DFT results

Within DFT-PBEsol, trigonal intermetallic Fe8PtNi3 in No. 164 (-1.5% [0001] uniaxial strain) is found to have a magnetization M of 1.91 Bohr magnetons per atom.
tetragonal intermetallic MnFeNi2 in No. 119 (+3.6% biaxial (001) strain at constant perpendicular cell length) was studied in DFT-PBEsol (remark: not the ground state), where its magnetization M equals 1.85 Bohr magnetons per atom.
Within DFT-PBEsol, L10 NiFe in P4/mmm (+0.8% uniaxial strain along [001]) is found to have a magnetization M of 1.57 Bohr magnetons per atom. Experimentally, unstrained Fe0.5Ni0.5 (alloy, Fm-3m) has a saturation moment per atom of 1.65 μB (magnetisation).
tetragonal intermetallic Co4FePt3 in No. 139 was studied in AM05, where its magnetization M equals 1.35 Bohr magnetons per atom.
Within DFT (LDA), tetragonal intermetallic MnFe2Ni3 in No. 123 (-1% biaxial strain parallel to (001)) is found to have a magnetization M of 0.96 Bohr magnetons per atom.
ThCr2Si2-type BaCo2As2 was studied in DFT-PBE, where its magnetization M equals 0.20 Bohr magnetons per atom.
VAlO3 in R32 was studied in DFT-HSE06, where its magnetization M equals 0.40 Bohr magnetons per atom.
tetragonal NdOI in No. 129 (under 4 GPa pressure) was studied in PBE+D3(BJ), where its magnetization M equals 1.00 Bohr magnetons per atom.
Within DFT-r2SCAN, Co2GaO3F in Pnma is found to have a magnetization M of 0.86 Bohr magnetons per atom.
Within DFT-PBE, orthorhombic cobalt palladium boride CoPdB in No. 69 is found to have a magnetization M of 0.31 Bohr magnetons per atom.
rhombohedral intermetallic CrNi3 in No. 166 was studied in DFT-r2SCAN (remark: doubtful), where its magnetization M equals 0.46 Bohr magnetons per atom.
Na2Mn3BiO8 in R-3m was studied in DFT-r2SCAN, where its magnetization M equals 0.00 Bohr magnetons per atom.
Within DFT-PBE, MnCoPI in P3m1 is found to have a magnetization M of 1.11 Bohr magnetons per atom.
rhombohedral cadmium manganese tin oxide CdMn2SnO6 in No. 146 (keeping the CoMn2SnO6 lattice) was studied in BLYP, where its magnetization M equals 0.80 Bohr magnetons per atom.
tetragonal MnAs2F12 in No. 122 was studied in DFT-r2SCAN, where its magnetization M equals 0.33 Bohr magnetons per atom.
A free-standing 2D crystal of CrSiTe3 (isotropic in-plane strain of +1%) was studied in DFT-HSE06, where its magnetization M equals 0.60 Bohr magnetons per atom.